We ran PBE on TmAg2In in Fm-3m and found that its mean atomic volume is 21.0 Å^3/atom. Experiment gives TmAg2In (Fm-3m) a volume of 20.24 Å³/atom (diffraction).